Computed values

| crystal | space group | system | theory | remark | calculated band gap E_g [eV] | measured |
|---|---|---|---|---|---|---|
| Au | - | -1.5% [001] uniaxial strain | HISS | - | 0.00 | unstrained Au (Fm-3m): band gap = 0 eV (a metal, no gap) |
| Mg2Pd2Al | Immm | - | r2SCAN+SOC | - | 0.00 | - |
| Sc2GaAl2N5 | R3m | keeping the Sc2InAl2N5 lattice | evGW@r2SCAN | - | 2.30 | - |
| Hf4S5Te3 | P3m1 | on the lattice of Ti4S5Te3 | MVS | - | 0.00 | - |
| AgPdO2 | Pmmm | - | WC | - | 0.00 | - |
| KNa2LaI6 | R3 | - | PBE0 | - | 5.29 | - |
| Rb2NiF6 | Fm-3m | - | hybrid DFT (HSE06) | - | 4.44 | - |
| MnNi7 | Fm-3m | -1.5% (001) biaxial strain | DFT (LDA) | - | 0.00 | - |
| CaTiF6 | Fm-3m | - | hybrid DFT (HSE06) | - | 7.13 | - |
| CoMnCr4Se8 | F-43m | - | mBEEF | not the ground state | 0.36 | - |
| rhombohedral KNbO3 | R3m | +1% (0001) biaxial strain | r2SCANh | - | 3.59 | - |
| In4Sn | C2/m | +1.5% biaxial strain in the (001) plane | hybrid DFT (HSE06) | - | 0.00 | - |
| theta-Al2O3 | C2/m | -1% biaxial strain in the (001) plane | DFT-PBEsol | - | 4.65 | unstrained Al2O3 (θ, C2/m): band gap = 7.4 eV |
| KRb3Ag4Se4 | I4mm | shear strain of +1.8% between the [001] and [110] directions | r2SCANh | - | 1.49 | - |
| TiNbP2 | R3m | - | hybrid DFT (HSE06) | - | 0.00 | - |
| GaAlSb2 | R3m | - | DFT (r2SCAN) | - | 0.83 | - |
| Mo | - | -1.6% (110) biaxial strain | hybrid DFT (HSE06) | - | 0.00 | unstrained Mo (Im-3m): band gap = 0 eV (a metal, no gap) |
| Li2Ag2SeS | Pm | - | M06 | - | 2.56 | - |
| P4Se3O4 | Amm2 | - | hybrid DFT (HSE06) | doubtful: it relaxed to a cell whose proportions differ from the given one's by over 8% | 0.00 | - |
| MoCo2B2 | I4/mmm | - | r2SCAN+rVV10 | - | 0.00 | - |
| Cu3TaS3Se | R3m | - | hybrid DFT (HSE06) | - | 2.78 | - |
| CsRbH4As2 | Pm | - | DFT (r2SCAN) | - | 1.97 | - |
| Pt6Al2B | Fm-3m | keeping the Rh6Al2B lattice | hybrid DFT (HSE06) | - | 0.00 | - |
| PtTeClF | P-1 | - | LDA (VWN) | - | 1.27 | - |